Computed values

Calculations on TiSnS4 (Imma) (+3.6% shear strain between [010] and [001]) with DFT-PBEsol yield a calculated band-gap energy of 0.00 eV.

With GW (G0W0@PBE), we obtain for CdZn3O4 (Amm2) (+4.5% biaxial strain in the (001) plane) a calculated band-gap energy of 0.77 eV. In experiments on CdZn3O4 (alloy, P63mc), the band gap is 2.46 eV (film, near-band-edge luminescence).